Simulation summary

* HfO$_{2}$ (hafnium dioxide) (space group #137), +4.5% shear strain between [100] and [001]: GW (G0W0 from PBE) computed E$_{g}$ (direct) 6.498 eV; vs experimental value: unstrained HfO2 (monoclinic, P21/c): smallest direct gap = 5.61 eV (powder, 300 K, diffuse reflectance)
* Cu2PbSnTe4 (space group I-4): HSEsol computed band-gap energy 0.0 eV